Calculated properties

Formula	Space group	System	Method	Remark	Result	experimental value
Ag₄Zn₅	I4/mmm	gold atom occupying a zinc lattice site (next to 4 Ag and 8 Zn), 1 in 15	PET-OMat-S (machine-learned potential)	-	substitutional energy -0.37 eV	-
Ca₂SnBiO₆	R3	neutral tin-on-calcium antisite defect (site 1 of 2), 30-atom cell, from the pure elements	HSE06 hybrid DFT	doubtful: it includes the strain energy of another functional's geometry	energy of formation 1.06 eV	-
Zn₆S₂Se₃Te	P-4m2	neutral sulfur vacancy defect, 24-atom cell	r²SCAN+D4+SOC	-	theoretical largest Eg near the Fermi energy 1.545 eV; theoretical HOMO-LUMO energy gap ΔEHL 1.545 eV	-
CsSn2Br5	Fmmm	neutral Sn vacancy, 32-atom cell, from the pure elements	PET-OMat-S (machine-learned potential)	-	energy of formation 1.97 eV	-
NpB2	P6/mmm	neutral Np vacancy, 24-atom cell, B-rich	OFR2	doubtful: it includes the strain energy of another functional's geometry	energy of formation 2.52 eV	-
hcp Co	P63/mmc	-	r2SCAN meta-GGA	doubtful	average Fermi velocity 3.618 10⁵ m/s	-
Ca₂YAu₂AgIn₃	Amm2	(0 1 0) facet, 13.5 Å film	r²SCAN+SOC	doubtful	electronic density of states near the Fermi level (within about 0.2 eV) 0.575 states/eV per atom	-
BaCa2MgSnSiO8	P3	-	MACE-MPA-0 (machine-learned potential)	-	highest phonon frequency at q = 0 for the cell used in the calculation 867.2 cm^-1	-
NiAu₃	C2/m	palladium atom occupying a nickel lattice site, 1 in 8	DFT (PBEsol)	-	substitutional energy -0.57 eV	-
MgBe₂Hg₉S₆Te₆	Cm	-	r2SCAN meta-GGA	-	formation energy per atom -0.34 eV per atom	-
CaTi₂O₄	Cmcm	-	HSE06 hybrid DFT	-	average volume per atom 10.7 Å3/atom	volume = 10.87 Å³/atom (diffraction)
Y₄RuPt₃	P4/mmm	(1 1 0) facet, 9.7 Å film	HSE06 hybrid DFT	-	work function φ 3.35 eV	-
LaPtBN	P4/nmm	(1 0 0) facet, 3.8 Å film	HSE06 hybrid DFT	-	work function φ 2.80 eV	-
KLi2F3	I4/mmm	-	r²SCAN+D3(BJ)	-	theoretical bandgap 8.22 eV	-
Pb3S2Te	P-1	I substituting for Te, 1 in 4	SCAN+rVV10	doubtful: it includes the strain energy of another functional's geometry	substitutional energy -0.07 eV	-
KScTl₂I₆	R3	neutral copper at an interstitial site, 30-atom cell	LC-ωPBE	doubtful	theoretical largest Eg near the Fermi energy 4.882 eV	-
LaRhGa₅	P4/mmm	-	r2SCAN meta-GGA	-	electronic density of states near the Fermi level (within about 0.4 eV) 0.323 states/eV per atom	-
stannite Cu₂HgGeS₄	-	palladium atom occupying a copper lattice site, 1 in 8	r2SCAN meta-GGA	-	substitutional energy 1.05 eV	-
ordered Ag₃Ga₀.₅Al₀.₅	P4/mmm	neutral oxygen at an interstitial site, 32-atom cell	r2SCAN meta-GGA	-	maximum host-atom displacement 0.503 Å	-
Y2AuCuSi2	P-6m2	neutral Au vacancy, 24-atom cell	TM	-	electronic density of states near the Fermi level (within about 0.4 eV) 0.454 states/eV per atom	-
Mg₂CdSc₆In₃	C2/m	-	HSE06 hybrid DFT	-	theoretical bandgap 0.00 eV	-
Mo3ReS6Se2	Pmm2	neutral Mo vacancy (next to 2 S and 4 Se), 24-atom cell	r²SCAN+D3(BJ)	-	electronic density of states near the Fermi level (within about 0.4 eV) 0.544 states/eV per atom	-
CaS₂C₂O₆F₆	R-3	two-dimensional structure, 1 layer	HSEsol	-	ionization energy 9.35 eV	-
Cu₂ZnGeTe₄	I-4	sodium atom occupying a copper lattice site (site 2 of 2), 1 in 8	MACE-MPA-0 (machine-learned potential)	-	substitutional energy -0.80 eV	-
Mg₄As₃	I-43d	neutral magnesium self-interstitial, 56-atom cell	optB88-vdW	-	electronic density of states near the Fermi level (within about 0.4 eV) 0.302 states/eV per atom	-
Ba₅Sr₄	I4/mmm	neutral strontium self-interstitial, 27-atom cell	HSE06 hybrid DFT	-	electronic density of states near the Fermi level (within about 0.4 eV) 1.200 states/eV per atom	-
Y₄PtZn₂Al	R-3m	(11-20) facet, 7.5 Å film	DFT-LDA	-	work function φ 3.16 eV	-
PdAu₂Cu₄Sn₅	P3m1	manganese atom occupying a copper lattice site (site 1 of 4), 1 in 12	r2SCAN meta-GGA	doubtful	total magnetization of the cell 3.36 μB	-
BaMg9Al3	C2/m	Zn substituting for Mg (10-fold site), 1 in 36	r2SCAN meta-GGA	-	substitutional energy -0.23 eV	-
LaYGaAl	F-43m	neutral Y vacancy, 32-atom cell	r2SCAN meta-GGA	-	average nearest-neighbor outward relaxation at the defect site 0.020 Å; maximum host-atom displacement 0.142 Å	-
Mg₆Zn₂Se₅STe₂	Fmm2	-	r2SCAN meta-GGA	-	CBM effective mass 0.21 m0	-
IrRhZnAl	F-43m	(1 1 0) facet, 6.3 Å film	optB88-vdW	-	γ_surf 2.08 J/m2	-